DFT results

compound	symmetry	experimental value	method	result
BaAl2SnO6	P4/mmm, No. 123	-	GGA-PBE	E_f -2.22 eV per atom
demicheleite-(I) (BiSI)	-	smallest direct gap = 1.63 eV (room-temperature photoluminescence peak)	HSE06@PBE	calculated minimum direct band gap 2.526 eV
BiGaO3	I4/mcm	-	GGA-PBE	min. optical phonon freq. at Γ (imag. as negative) -190.6 cm⁻¹; average high-frequency dielectric constant 7.754; long-wavelength refractive index n∞ averaged over polarisation directions 2.784
hcp Au	P63/mmc, No. 194	volume = 17.77 Å³/atom (diffraction)	GGA-PBEsol	cell volume per atom 17.0 Å3/atom